| Crystal | Symmetry | Case | measured | Theory | Remark | Result |
|---|---|---|---|---|---|---|
| MoTe₄Br | P1̄ | free-standing 2D crystal, number of layers: 2 | - | rVV10 | - | mean electron effective mass 0.36 m_e |
| Hg2SSe | P3m1 | (11-20) surface, 6.4 Å film | - | DFT (LDA) | doubtful: it includes the strain energy of another functional's geometry | surface energy 0.29 J/m2 |
| CoPtNi | P3m1 | - | - | DFT-PBEsol | - | net magnetic moment 0.91 μB/atom |
| Hf₃C₂N | Immm | - | - | SCAN | - | density of states within about 0.4 eV of the Fermi level 0.168 states/eV per atom |
| ordered Ta₀.₇₅Nb₀.₂₅C | Cmmm | Pb_{Ta} (site 2 of 2), 1 of 12 replaced | - | DFT-r2SCAN | - | density of states within about 0.4 eV of the Fermi level 0.319 states/eV per atom |
| Hg2STe | R3m | (11-20) surface, 6.6 Å film | - | DFT (LDA) | - | electron affinity 4.76 eV |
| HfZr | R-3m | neutral Hf-on-Zr antisite, 32-atom cell, Zr-rich | - | PET-MAD-S 1.6 (machine-learned potential) | - | formation energy -0.11 eV |
| GeSi2 | P3m1 | (11-20) surface, 5.8 Å film, hydrogen-capped | - | DFT-HSE06 | - | electron affinity 3.03 eV |
| paraguanajuatite (Bi₂Se₃) | - | free-standing 2D crystal, number of layers: 2 | - | DFT-r2SCAN | - | ionization energy 5.76 eV |
| CdCl₂ | R3̄m | - | - | DFT (LDA) | doubtful | hole mass (harmonic mean over directions) 1.244 m_e |
| HAlS₂ | - | free-standing 2D crystal | - | DFT-PBEsol | - | height between the outermost atoms 5.932 Å; lattice constant a 3.444 Å; lattice constant b 4.834 Å; mean distance from S to its nearest neighbour 1.888 Å |
| SnSSe | P3m1 | free-standing 2D crystal, number of layers: 4 | - | PBE+D3(BJ) | - | cleavage energy 0.33 J/m2 |
| chalcopyrite CuInS2 | I-42d | (110) surface, 5.8 Å film | - | DFT-PBEsol | - | surface energy 0.50 J/m2 |
| InGaNAs | R3m | (11-20) surface, 5.6 Å film | - | DFT (LDA) | - | electron affinity 4.96 eV |
| β-Ga₂O₃ | C2/m | (100) surface plane, slab thickness = 6.0 Å | electron affinity 4 eV (single crystal, (100) face, photoemission spectroscopy) | PW91 | - | electron affinity 4.84 eV |
| TiNbO4 | I-4m2 | - | - | DFT-r2SCAN | - | volume 12.4 Å³/atom |
| ordered Ga₀.₄Al₀.₆Sb | Cm | Sn_{Sb} (site 1 of 5), 1 of 15 replaced | - | DFT (LDA) | doubtful | substitution energy 0.62 eV |
| Ti2NbVGe8 | C222 | - | - | DFT-PBEsol | - | formation energy -0.43 eV/atom |
| Ta₂GaAg₅ | P4̄m2 | - | - | DFT-PBE | - | density of states within about 0.4 eV of the Fermi level 0.551 states/eV per atom |
| zinc blende SiC | - | In_{Si}, 1 of 27 replaced | undoped SiC (3C, zincblende, F-43m): band gap 2.4 eV (298 K) | PBE0 | - | computed widest gap near the Fermi level 1.947 eV; computed gap between filled and empty levels 0.000 eV |
| TiCoCuAl | P4mm | (110) surface plane, slab thickness = 4.0 Å | - | DFT-PBEsol | - | surface energy 1.83 J/m2 |
| alpha-GeSe | Pnma | free-standing 2D crystal, number of layers: 3 | GeSe (Pnma): electron affinity 4.27 eV (ionisation energy less the band gap) | DFT (LDA) | - | electron affinity 4.09 eV |
| CoFe | P2₁/m | (010) surface plane, slab thickness = 12.0 Å | - | MACE-MPA-0 (machine-learned potential) | - | surface energy 2.44 J/m2 |
| CaCdBr₄ | P2/m | free-standing 2D crystal, thickness 1 layer | - | DFT (LDA) | - | electron affinity 4.31 eV |